First-principles data

When SrCaH4 in No. 31 is calculated with optB88-vdW (remark: doubtful: it includes the strain energy of another functional's geometry), the E_form is -0.79 eV atom⁻¹.
We ran PBE+D3(BJ) on Ga6AsP4N in P1 (remark: doubtful: it includes the strain energy of another functional's geometry) and found that its E_form is -0.32 eV atom⁻¹.
When Zn4Hg5S3Te6 in No. 1 is calculated with r²SCAN, the E_form is -0.36 eV atom⁻¹.
When HfZr2N3 in No. 164 is calculated with PET-OMat-S (machine-learned potential), the E_form is -1.82 eV atom⁻¹.
We ran GGA-PBEsol on CsSrCl3 in P1 (remark: doubtful: it includes the strain energy of another functional's geometry) and found that its E_form is -2.32 eV atom⁻¹.
We ran GGA-PBEsol on Y2Sc3AlIn2N8 in No. 25 (remark: doubtful: it includes the strain energy of another functional's geometry) and found that its E_form is -1.28 eV atom⁻¹.
When beta-ZrSi is calculated with MACE-MPA-0 (machine-learned potential), the E_form is -0.94 eV atom⁻¹. Experimentally, ZrSi (phase not stated) has a formation enthalpy of -155 kJ/mol (298 K).
When CuPt-ordered InGaSb2 in R3m is calculated with LDA (remark: doubtful: it includes the strain energy of another functional's geometry), the E_form is -0.10 eV atom⁻¹.
We ran r²SCAN on MgIn5 in P-62m (remark: doubtful: it includes the strain energy of another functional's geometry) and found that its E_form is 0.00 eV atom⁻¹.
When 1T-HfS2 is calculated with PET-OMAD-S+D3(BJ) (machine-learned potential), the E_form is -1.72 eV atom⁻¹.
We ran r2SCAN+rVV10 on WNbGeSi3 in No. 6 (remark: doubtful: it includes the strain energy of another functional's geometry) and found that its E_form is -0.31 eV atom⁻¹.
We ran MACE-MPA-0 (machine-learned potential) on HfZrCSi in Pmc21 and found that its E_form is -0.39 eV atom⁻¹.
When Sn2PbSi3Ge6 in No. 8 is calculated with BLYP (remark: doubtful: it includes the strain energy of another functional's geometry), the E_form is 0.17 eV atom⁻¹.
When Pb2MoWO8 in I-4 is calculated with GGA-PBEsol, the E_form is -1.90 eV atom⁻¹.
We ran PET-MAD-S 1.6 (machine-learned potential) on Zn2As3I in No. 15 and found that its E_form is -0.32 eV atom⁻¹.
When Hg2InGa3Se8 in No. 5 is calculated with r²SCAN, the E_form is -0.59 eV atom⁻¹.
When Mg5ZnO6 in Cmmm is calculated with PBE+D3(BJ) (remark: doubtful: it includes the strain energy of another functional's geometry), the E_form is -2.45 eV atom⁻¹.
We ran GGA-PBE on W2B in No. 140 and found that its E_form is -0.27 eV atom⁻¹. Experimentally, it has a formation enthalpy of -65.3 kJ/mol (tetragonal C16 CuAl2-type, 298 K).
When Cd3ZnSe4 in No. 8 is calculated with GGA-PBEsol, the E_form is -0.57 eV atom⁻¹.
When ZrTiCl8 in No. 3 is calculated with PBE+D2 (remark: doubtful: it includes the strain energy of another functional's geometry), the E_form is -1.77 eV atom⁻¹.
When ScAlO3 in No. 161 is calculated with LDA (remark: doubtful: it includes the strain energy of another functional's geometry), the E_form is -3.62 eV atom⁻¹.
When Cr2MnO4 in No. 227 is calculated with TPSS (remark: not the ground state; doubtful: it includes the strain energy of another functional's geometry), the E_form is -1.90 eV atom⁻¹.
We ran LDA on a sheet of Sn2GeTe5Se and found that its E_form is 0.03 eV atom⁻¹.
We ran GGA-PBEsol on LaY2NbO7 in Cmcm and found that its E_form is -3.47 eV atom⁻¹.
When AlB5N6 in No. 189 is calculated with rVV10, the E_form is -1.13 eV atom⁻¹.
When InGa2Al2Sb5 in No. 160 is calculated with r²SCAN, the E_form is -0.23 eV atom⁻¹.
We ran PET-MAD-S 1.6 (machine-learned potential) on W2MoGeSi5 in No. 8 and found that its E_form is -0.28 eV atom⁻¹.
We ran WC on BaAl2Si2 in No. 62 (remark: doubtful: it includes the strain energy of another functional's geometry) and found that its E_form is -0.38 eV atom⁻¹.
When Ir2P in Fm-3m is calculated with PET-OMat-S (machine-learned potential), the E_form is -0.41 eV atom⁻¹.
When WMoSTe3 in C2/m is calculated with r²SCAN (remark: doubtful: it includes the strain energy of another functional's geometry), the E_form is -0.34 eV atom⁻¹.
When Zr2SiGe in P21/m is calculated with GGA-PBEsol (remark: doubtful: it includes the strain energy of another functional's geometry), the E_form is -0.96 eV atom⁻¹.
When L10 AuCu in P4/mmm is calculated with GGA-PBE (remark: doubtful: it includes the strain energy of another functional's geometry), the E_form is -0.04 eV atom⁻¹. Experimentally, AuCu (P4/mmm) has a formation enthalpy of -18 kJ/mol (at 320 K, by liquid tin solution calorimetry).